Computed values

DFT (r2SCAN) run on sodium zinc chloride Na2ZnCl4 (space group I-42m) (remark: without LO-TO splitting) finished: top optical phonon = 286 cm⁻¹
DFT (r2SCAN) run on lithium lutetium oxide LiLuO2 (space group R-3m) (remark: without LO-TO splitting) finished: top optical phonon = 523 cm⁻¹
r2SCAN+rVV10 run on tetragonal Pb2CsBr5 (space group I4/mcm) (remark: without LO-TO splitting) finished: top optical phonon = 147 cm⁻¹ [measured: highest zone-centre phonon 152 cm⁻¹ (body-centered tetragonal, single crystal, 80 K, polarized Raman)]
r2SCAN+rVV10 run on lithium bromide LiBr2 (space group I4/mmm) (remark: without LO-TO splitting) finished: top optical phonon = 297 cm⁻¹